Simulation summary

- BaSrV2O6 [P-6m2]: PBE net moment 0.05 μB per atom
- MnCoPdNi [Pmm2], -3% biaxial strain in the (001) plane, other dimensions held: LDA density of states within about 0.2 eV of the Fermi level 1.719 states/eV per atom, mean Fermi velocity 1.760 10⁵ m/s, spin polarisation near the Fermi level 3.24 %, largest spin moment on one atom 1.141 μB
- monoclinic TaW7 [P2/m, No. 10], -2.25% uniaxial strain along [001]: GFN1-xTB (tight binding) volume 16.6 Å³ per atom
- trigonal PtCu2 [P-3m1, No. 164], +1.5% biaxial strain in the (0001) plane, other dimensions held: EAM (force field) (remark: without LO-TO splitting) top optical phonon 233 cm⁻¹
- orthorhombic AlNbO4 [Pbcn, No. 60], -2.4% biaxial strain in the (001) plane: r2SCAN mean electron mass 1.20 electron masses
- cubic CsKMnF6 [F-43m, No. 216]: PBE0 net moment 0.33 μB per atom
- zinc-blende HgS, on the lattice of CdS: PET-OMat-S (machine-learned potential) bulk modulus 58 GPa [experiment: unstrained HgS (phase not stated): bulk modulus = 68.6 GPa]
- monoclinic PbSi2Ge3 [Cm, No. 8]: PBE volume 25.3 Å³ per atom
- orthorhombic Bi2Al4O9 [Pbam, No. 55], -1% uniaxial strain along [010]: PBE calculated smallest direct gap 2.838 eV
- GeSiO4 [Cm], -1% biaxial strain in the (100) plane: PBE longest distance from Si to its first shell of neighbours 1.652 Å
- rhombohedral Nb3Ru8Al [R3m, No. 160]: SevenNet-0 (machine-learned potential) volume 15.5 Å³ per atom
- cubic MgZnGa4O8 [F-43m, No. 216]: PBEsol mean electron mass 0.26 electron masses
- cubic CaF2: PET-OMat-S (machine-learned potential) volume 14.0 Å³ per atom [experiment: volume = 13.59 Å³/atom (diffraction)]
- delafossite CuInO2 [R-3m], -2% biaxial strain in the (0001) plane: PBEsol volume 13.3 Å³ per atom [experiment: unstrained CuInO2 (R-3m): volume = 13.60 Å³/atom (diffraction)]
- hexagonal SrGa2 [P6/mmm, No. 191]: TPSS volume 25.7 Å³ per atom
- monoclinic Li4H3O3Br [P21/m, No. 11]: PBE calculated band gap 4.56 eV
- SnBr2 [P-3m1]: rev-vdW-DF2 calculated band gap 1.80 eV [experiment: SnBr2 (Pnma): band gap = 3.5 eV (single crystal, 300 K, optical absorption)]
- hexagonal Nb2S3Se [P-6m2, No. 187], P3m1 order with 15% unlike pairs: PET-OMat-S (machine-learned potential) (remark: doubtful: it includes the strain energy of another functional's geometry) energy of formation -0.95 eV per atom
- orthorhombic HfTa2C3 [Immm, No. 71], -1% biaxial strain in the (001) plane: LDA+SOC density of states within about 0.2 eV of the Fermi level 0.276 states/eV per atom
- triclinic Ti2V6AgO13 [P1, No. 1]: PBE+U energy of formation -2.56 eV per atom
- PdCd3 [Pm-3m]: PBE volume 19.3 Å³ per atom
- trigonal AuLiBrI [P3m1, No. 156]: LDA (remark: doubtful: it includes the strain energy of another functional's geometry) energy of formation -0.81 eV per atom
- BaGeO2, 2D sheet, on the lattice of PbGeO2: r2SCAN calculated smallest direct gap 2.720 eV
- Al5PAs4 [R3m], +0.5% biaxial strain in the (0001) plane: GFN1-xTB (tight binding) energy relative to the unstrained cell 0.455 meV/atom, mean in-plane stress, positive in tension 0.660 GPa
- orthorhombic WMoSe4 [Pmmn, No. 59], +0.5% uniaxial strain along [010]: PBE+D3(BJ) energy relative to the unstrained cell 0.095 meV/atom, uniaxial stress, positive in tension 0.310 GPa
- TiN [Fm-3m], on the lattice of ZrN: MACE-MPA-0 (machine-learned potential) shear modulus (Hill average) 62.14 GPa, Young's modulus (Hill average) 152.4 GPa, elastic constant C11 125.5 GPa, elastic constant C12 76.37 GPa, elastic constant C44 113.4 GPa [experiment: unstrained TiN (NaCl type, Fm-3m): Young's modulus = 390 GPa; unstrained TiN (cubic, Fm-3m): shear modulus = 192 GPa]
- rhombohedral BaPb3 [R-3m, No. 166], -2.25% biaxial strain in the (0001) plane: revTPSS density of states within about 0.4 eV of the Fermi level 0.493 states/eV per atom
- trigonal CoIr [P-3m1, No. 164]: SCAN density of states within about 0.2 eV of the Fermi level 0.919 states/eV per atom, mean Fermi velocity 3.706 10⁵ m/s, spin polarisation near the Fermi level -4.97 %, largest spin moment on one atom 1.932 μB
- GeSb2Te4, 2D sheet, -1% biaxial strain in its plane: rSCAN calculated smallest direct gap 0.678 eV
- rhombohedral ScGa2AlO6 [R3, No. 146]: SevenNet-0 (machine-learned potential) volume 10.2 Å³ per atom
- cubic Fe2Co21B6 [Fm-3m, No. 225]: PBE volume 9.7 Å³ per atom
- tetragonal MnCo3 [P4/mmm, No. 123]: MEAM (force field) bulk modulus 187 GPa